Computed values

| formula | symmetry | case | functional | remark | result | expt. |
|---|---|---|---|---|---|---|
| epsilon-TiH2 | I4/mmm | at 9 GPa | r²SCAN+rVV10 | - | mean density of states in a window of roughly ±0.2 eV centred on EF 0.272 states/eV per atom | - |
| A15 Nb3Si | Pm-3n | - | SCAN | - | mean density of states in a window of roughly ±0.2 eV centred on EF 1.175 states/eV per atom | - |
| LiIr | P-6m2 | - | SCAN | - | mean density of states in a window of roughly ±0.2 eV centred on EF 0.619 states/eV per atom | - |
| ordered Mo0.5W0.5C | P-6m2, hexagonal | - | DFT (r2SCAN) | - | mean density of states in a window of roughly ±0.2 eV centred on EF 0.157 states/eV per atom | - |
| CsCl-type AuMg | - | - | DFT (r2SCAN) | - | mean density of states in a window of roughly ±0.2 eV centred on EF 0.263 states/eV per atom; average band velocity magnitude at EF 13.67 10⁵ m/s; ħω_p (directional average) 8.991 eV; direction-averaged ρλ 8.839 10⁻¹⁶ Ω m² | - |
| body-centered tetragonal In | - | at p = 2 GPa | DFT (PBEsol) | - | mean density of states in a window of roughly ±0.2 eV centred on EF 0.427 states/eV per atom; average band velocity magnitude at EF 15.52 10⁵ m/s; ħω_p (directional average) 11.12 eV; intraband plasma frequency ωp (E ∥ ab) 11.34 eV; Drude plasma energy ħω_p along the c axis 10.65 eV; direction-averaged ρλ 6.692 10⁻¹⁶ Ω m² | In (I4/mmm) at ambient pressure: plasma energy 10.9 eV (unrestricted Drude plus two-Lorentz fit) |
| B2 RuTi | Pm-3m | - | AM05 | - | mean density of states in a window of roughly ±0.2 eV centred on EF 0.252 states/eV per atom; average band velocity magnitude at EF 7.373 10⁵ m/s | - |
| AgAl3 | I4/mmm, tetragonal | - | DFT (r2SCAN) | - | mean density of states in a window of roughly ±0.2 eV centred on EF 0.310 states/eV per atom; average band velocity magnitude at EF 13.97 10⁵ m/s | - |
| MoTi | Cmme, orthorhombic | - | DFT (PBEsol) | - | mean density of states in a window of roughly ±0.2 eV centred on EF 1.390 states/eV per atom; average band velocity magnitude at EF 2.960 10⁵ m/s | - |
| Ga2Hg | Fm-3m, cubic | - | DFT (PBE) | - | mean density of states in a window of roughly ±0.2 eV centred on EF 0.372 states/eV per atom; GH 2.35 GPa; E_VRH 6.91 GPa; single-crystal elastic constant C11 40.80 GPa; single-crystal elastic constant C12 38.43 GPa; single-crystal elastic constant C44 3.71 GPa | - |
| B1 LaP | - | - | DFT (PBEsol) | doubtful | mean density of states in a window of roughly ±0.2 eV centred on EF 0.115 states/eV per atom | - |
| LaRhSi3 | I4mm, tetragonal | - | DFT-LDA | - | mean density of states in a window of roughly ±0.2 eV centred on EF 0.353 states/eV per atom | - |
| Pd | Fm-3m | +1.2% uniaxial strain along [001] | DFT-LDA | - | mean density of states in a window of roughly ±0.2 eV centred on EF 2.133 states/eV per atom; average band velocity magnitude at EF 3.004 10⁵ m/s; ħω_p (directional average) 7.455 eV; intraband plasma frequency ωp (E ∥ ab) 7.447 eV; Drude plasma energy ħω_p along the c axis 7.470 eV; direction-averaged ρλ 4.046 10⁻¹⁶ Ω m² | unstrained Pd (Fm-3m): plasma energy 5.5 eV, plasma energy 5.67 eV (from infrared Drude fit, optical) |
| alpha-ThSi2-type LaSi2 | - | - | DFT (PBE) | - | mean density of states in a window of roughly ±0.2 eV centred on EF 0.499 states/eV per atom | - |
| CuAl2-type NiTa2 | I4/mcm, tetragonal | at the lattice parameters of Ta2Si | DFT (PBE) | - | mean density of states in a window of roughly ±0.2 eV centred on EF 1.098 states/eV per atom | - |
| CaSi2 | I4/mmm, tetragonal | - | DFT (PBEsol) | - | mean density of states in a window of roughly ±0.2 eV centred on EF 0.403 states/eV per atom; average band velocity magnitude at EF 6.820 10⁵ m/s | - |